According to PBE+D3(BJ), rhombohedral S2V (R3m) has an E_form of -0.99 eV per atom. According to PET-OMat-S (machine-learned potential), trigonal AlN3Ti2 (P-3m1) has an arithmetic mean of the Voigt and Reuss shear moduli of 176.3 GPa, an E_VRH of 431.3 GPa, a c11 of 490.4 GPa, a c12 of 154.4 GPa, a c13 of 130.1 GPa and a c33 of 530.3 GPa. Measurements on Se (R-3) find a band gap of 1.9 eV (rhombohedral (Se6 rings)). According to r2SCAN, rhombohedral Se (R-3) has a theoretical energy gap of 1.45 eV. In the lab, O2Sn (P42/mnm) shows a volume of 11.91 Å³/atom (diffraction). According to CHGNet 0.3.0+D3(BJ) (machine-learned potential), cubic O2Sn (Fd-3m) has an average volume per atom of 29.5 Å^3/atom. Experiment gives CoFe (Pm-3m) an ordered moment of 2.8 μB (for Fe, ordered alloy, approximate, neutron diffraction and magnetization). At the PBE level, monoclinic CoFe (C2/m) shows an electronic density of states near the Fermi level (within about 0.4 eV) of 0.815 states/eV per atom, a spin polarization near the Fermi level of -56.51 %, a largest on-site spin moment of 2.664 Bohr magnetons and a ΔE vs. P21/m order of -13.20 meV atom⁻¹. According to LDA, orthorhombic AsPdSe (Immm) has an electronic density of states near the Fermi level (within about 0.2 eV) of 0.556 states/eV per atom. According to LDA, Cu2ClI (R-3m) (remark: doubtful) has an electronic density of states near the Fermi level (within about 0.2 eV) of 0.129 states/eV per atom. At the CHGNet 0.3.0 (machine-learned potential) level, rhombohedral CaFe2O6Zr (R3) (remark: doubtful: it relaxed to a cell whose proportions differ from the given one's by over 8%) shows a c44 of 45.98 GPa, a VRH Poisson's ratio of 0.331, an isotropic aggregate VP of 6.270 km/s, a polycrystalline shear wave velocity of 3.155 km/s and a θD from elastic constants of 459.3 K. According to PBE+D3(BJ), monoclinic AgGeLiS3 (P2_1) has a me* of 0.33 m₀. Experiment gives unstrained In2S3 (β, tetragonal, spinel type, I41/amd) a smallest direct gap of 2.03 eV. According to revPBE+D3, In2S3 (R-3c) (+2.4% biaxial strain in the (0001) plane) has a theoretical smallest valence-to-conduction band gap at the same k-point of 0.470 eV. At the SevenNet-l3i5 (machine-learned potential) level, tetragonal InN5Sc2Y2 (I4/mmm) (+1% biaxial strain in (001), no Poisson relaxation) shows an elastic strain energy of 3.100 meV atom⁻¹ and a ⟨σ∥⟩ (tension positive) of 3.638 GPa. Experiment gives Mg (P63/mmc) a volume of 23.24 Å³/atom (diffraction). At the RPBE+D3 level, hcp Mg (P6_3/mmc) shows an average volume per atom of 23.4 Å^3/atom. At the LDA level, ReSSe (P63mc) shows an electronic DOS g(EF) of 0.761 states/eV per atom. At the HSE06@PBE level, Ga3AlP4 (Pmm2) (-3% uniaxial strain along [001], other dimensions held) shows a theoretical energy gap of 2.00 eV. According to PBE, orthorhombic ordered Mg0.75Zn0.25O (Cmmm) (ε_[100] = +1.5%, uniaxial) has an elastic strain energy of 1.542 meV atom⁻¹ and a longitudinal stress in uniaxial tension (+) or compression (−) of 3.540 GPa. According to PW91, trigonal BaCOTi (P3m1) (remark: doubtful) has a me* of 1.52 m₀. According to PBE, monoclinic AsLaS3 (P2_1/m) has a hole eff. mass (directional harmonic avg.) of 0.710 m₀. At the PBEsol level, Mo3Pd (Pm-3m) (on the lattice of Mo3Ni) shows an electronic density of states near the Fermi level (within about 0.2 eV) of 0.765 states/eV per atom, an arithmetic mean of the Voigt and Reuss shear moduli of 133.6 GPa, an E_VRH of 355.9 GPa, a c11 of 445.5 GPa, a c12 of 308.8 GPa and a c44 of 208.6 GPa. At the LDA level, a 2D sheet of ordered ZrSe1.5S1.5 (+1% equibiaxial in-plane strain) shows a mean NN distance of 2.406 Å, a geometric thickness (center to center of the outermost atoms) of 6.140 Å, a shortest Se–neighbor distance in the first coordination shell of 2.245 Å and a distance from Se to its farthest first-shell neighbor of 2.796 Å. At the WC level, hexagonal BaGe3O9Sn (P-6c2) (at 8 GPa) shows a hole eff. mass (directional harmonic avg.) of 3.443 m₀. In the lab, Ag (Fm-3m) shows a shear modulus of 30.3 GPa (fcc), a Young's modulus of 75.8 GPa (298 K), a C11 of 124 GPa (fcc, 298 K), a C12 of 93.4 GPa (A1, single crystal, 298 K, adiabatic), a C44 of 46 GPa (single crystal, 300 K) and a Poisson's ratio of 0.364 (296 K, annealed, >99.9% purity). At the GFN1-xTB (tight binding) level, Ag (Fm-3m) shows an arithmetic mean of the Voigt and Reuss shear moduli of 23.69 GPa, an E_VRH of 66.43 GPa, a c11 of 133.2 GPa, a c12 of 103.4 GPa, a c44 of 32.29 GPa and a VRH Poisson's ratio of 0.402. According to LDA, GaAlSbAs (R3m) has a hole eff. mass (directional harmonic avg.) of 0.121 m₀, an arithmetic mean of the Voigt and Reuss shear moduli of 38.14 GPa, an E_VRH of 95.48 GPa, a c11 of 122.4 GPa and a c12 of 38.92 GPa. At the rigid-ion Morse (force field) level, orthorhombic MgO4SnZn (Imma) ((001) in-plane biaxial strain of +2.4%) shows an elastic strain energy of 1.842 meV atom⁻¹ and a ⟨σ∥⟩ (tension positive) of 0.092 GPa. At the PBEsol level, tetragonal N5NbTi4 (I4/mmm) (remark: doubtful) shows an electronic density of states near the Fermi level (within about 0.2 eV) of 0.413 states/eV per atom. At the PBE+U level, triclinic C2CoNa2O6 (P-1) shows a largest on-site spin moment of 2.750 Bohr magnetons. According to PBEsol, K4CdP2 (R-3m) has an average volume per atom of 35.2 Å^3/atom. At the PBE level, rhombohedral AgCd4In2Ir (R3m) shows an electronic density of states near the Fermi level (within about 0.2 eV) of 0.352 states/eV per atom. Experimentally, AsIn (F-43m) has a highest zone-centre phonon of 221.8 cm⁻¹ (polycrystal, 295 K, micro-Raman). At the r2SCAN level, rock-salt AsIn (remark: without LO-TO splitting) shows a top zone-centre optical mode of 113 cm^-1. According to PBEsol, TiMo (Cmmm) has an average volume per atom of 15.5 Å^3/atom. As measured, AlFe (Pm-3m) at ambient pressure has an ordered moment of 0 μB (for Fe). At the PBEsol level, B2 AlFe (at 7.5 GPa) shows an electronic density of states near the Fermi level (within about 0.2 eV) of 1.032 states/eV per atom, a ⟨vF⟩ of 3.393 10⁵ m/s, a spin polarization near the Fermi level of -68.58 %, a largest on-site spin moment of 0.668 Bohr magnetons, an intraband plasma frequency ωp (isotropic average) of 6.130 eV and a (ρλ)_avg over directions of 5.761 10⁻¹⁶ Ω m². According to PBE, Ge2ZrTiO6 (P4/mmm) (at 8 GPa) has an a-axis lattice constant of 3.966 Å, a unit-cell parameter c of 7.852 Å, a crystallographic density Dx of 5.113 g/cm^3, a mean NN distance of 2.089 Å, a shortest Ge–neighbor distance in the first coordination shell of 2.685 Å and a distance from Ge to its farthest first-shell neighbor of 2.900 Å. At the optB88-vdW level, trigonal GeSiSn (P3m1) (ε_[0001] = -1.2%, uniaxial) shows an electronic density of states near the Fermi level (within about 0.2 eV) of 0.050 states/eV per atom, an elastic strain energy of 1.291 meV atom⁻¹ and a longitudinal stress in uniaxial tension (+) or compression (−) of -1.296 GPa.